Computed values

| compound | symmetry | case | method | remark | result | experimental value |
|---|---|---|---|---|---|---|
| wurtzite ZnO | - | - | PBEsol | without LO-TO splitting | top zone-centre optical mode 535 cm⁻¹ | highest zone-centre phonon 552 cm⁻¹ (the silent B1 mode, at 10 K, by inelastic neutron scattering, on a single crystal) |
| ordered InP₀.₇₅As₀.₂₅ | R-3m | - | SevenNet-0 (machine-learned potential) | - | formation energy per atom -0.05 eV atom⁻¹ | - |
| HfZrGe₂O₈ | I-4m2 | - | MACE-MPA-0 (machine-learned potential) | - | minimum optical phonon frequency ω_min at the Γ point (imaginary modes negative) 114.2 cm⁻¹ | - |
| V₂Te₃ (vanadium telluride) | R-3 | -1% biaxial strain parallel to (0001) | PBE | - | V/N 24.8 A^3/atom | - |
| La2ScAlO6 | Fm-3m | - | MACE-MPA-0 (machine-learned potential) | - | K0 179 GPa | - |
| CrSeO4 | C2/c | on the lattice of PdSeO4 | TPSS | - | net spin moment 0.67 μ_B/atom | - |
| Pb₂TiMnO₆ (lead titanium manganese oxide) | Fm-3m | - | SevenNet-l3i5 (machine-learned potential) | not the ground state | minimum optical phonon frequency ω_min at the Γ point (imaginary modes negative) -94.04 cm⁻¹ | - |
| cubic SnTiO₃ | - | - | r2SCAN+rVV10 | - | calculated smallest valence-to-conduction band gap at the same k-point 1.284 eV | - |
| Nb₂AlC MAX phase | P6₃/mmc | - | PET-OMat-S (machine-learned potential) | - | K0 161 GPa | bulk modulus 165 GPa (sound velocities) |
| KLaRuO4 | I4mm | - | revPBE | - | formation energy per atom -1.76 eV atom⁻¹ | - |
| Zr₂CN | Pmmn | - | PET-MAD-S 1.6 (machine-learned potential) | - | formation energy per atom -1.42 eV atom⁻¹ | - |
| Sn2Ge2S7Se | P3m1 | at 4 GPa | PBE+D3(BJ) | - | lattice parameter a 3.519 Å; c 21.71 Å; calculated density 4.894 g/cc; average nearest-neighbor distance ⟨dNN⟩ 2.495 Å; minimum first-shell coordination distance d_min of Sn 2.533 Å; longest Sn–neighbour distance in the first coordination sphere 2.642 Å | - |